Simulation summary

* cobalt platinum nickel silicide (CoPtNiSi3) (Pmm2), -3.6% uniaxial strain along [100]: r²SCAN lattice parameter a 3.594 angstrom, lattice constant b 3.822 angstrom, cell length c 5.894 angstrom, mass per unit volume 8.141 g cm⁻³, mean nearest-neighbour distance 2.317 angstrom, shortest center-to-vertex distance in the Si coordination polyhedron 2.233 angstrom
* Nb3Ir (Pm-3n), +1.2% biaxial strain in the (111) plane: r²SCAN lattice parameter a 5.168 angstrom, mass per unit volume 11.34 g cm⁻³, mean nearest-neighbour distance 2.655 angstrom, shortest center-to-vertex distance in the Nb coordination polyhedron 2.584 angstrom, longest Nb bond length in the first coordination shell 3.182 angstrom, lattice strain perpendicular to the (111) planes -1.189 %; vs experimental value: unstrained Nb3Ir (Pm-3n): a = 5.135 Å (experimental value quoted from ICSD 640833), density = 11.52 g/cm³
* triclinic CuWO4 (P-1), at 3 GPa: r²SCAN lattice parameter a 4.622 angstrom, lattice constant b 4.877 angstrom, cell length c 5.791 angstrom, mass per unit volume 7.975 g cm⁻³, mean nearest-neighbour distance 1.852 angstrom, shortest center-to-vertex distance in the O coordination polyhedron 1.787 angstrom; vs experimental value: CuWO4 (P-1): a = 4.71, b = 5.845, c = 4.888 Å (on the paper's own axes); CuWO4 (P-1) at ambient pressure: density = 7.5 g/cm³ (298 K)
* As5 S3 Sb1 Se6 (Cm), +1.5% uniaxial strain along [100]: r2SCAN+D3(BJ) lattice parameter a 6.628 angstrom, lattice constant b 11.24 angstrom, cell length c 9.670 angstrom, mass per unit volume 5.045 g cm⁻³, mean nearest-neighbour distance 2.468 angstrom, shortest center-to-vertex distance in the S coordination polyhedron 2.390 angstrom